Computed values

formula & lab value & functional & Poisson's ratio from the Hill-averaged bulk and shear moduli & polycrystalline longitudinal sound velocity [km/s] & transverse sound velocity v$_t$ of the polycrystalline aggregate [km/s] & Debye temperature (elastic) [K] \\
\hline
B1 LiBr & Poisson's ratio = 0.256 (298 K, isotropic value quoted from compiled elastic data), longitudinal speed of sound = 3.621 km/s (isotropic speed), transverse speed of sound = 2.072 km/s (NaCl structure, polycrystal, derived from elastic constants and density, VRH average), Debye temperature = 340 K (from measurements near half the Debye temperature) & DFT-PBE & 0.241 & 3.723 & 2.175 & 260.9 \\